Computed values

zinc-blende CuCl (F-43m)
functional: vdW-DF-cx
lattice parameter a: 5.326 Å
experiment: a = 5.4 Å (sphalerite)

Ru
functional: LAK
P-wave velocity: 6.70 km s⁻¹
transverse sound velocity: 3.91 km s⁻¹
Debye temperature TD: 535 K
experiment: longitudinal speed of sound = 6530 m/s (hcp, 293 K), transverse speed of sound = 3.93 km/s (single crystal, 295 K), Debye temperature = 600 K (hexagonal)

rock-salt BaS (Fm-3m)
functional: RPBE
cell volume per atom: 34.5 Å³ per atom
experiment: volume = 32.58 Å³/atom (diffraction)

cubic Hf3N4
functional: DFT (PBE)
calculated minimum direct band gap: 1.03 eV
experiment: band gap = 1.8 eV (at an unstated temperature, by x-ray absorption and emission)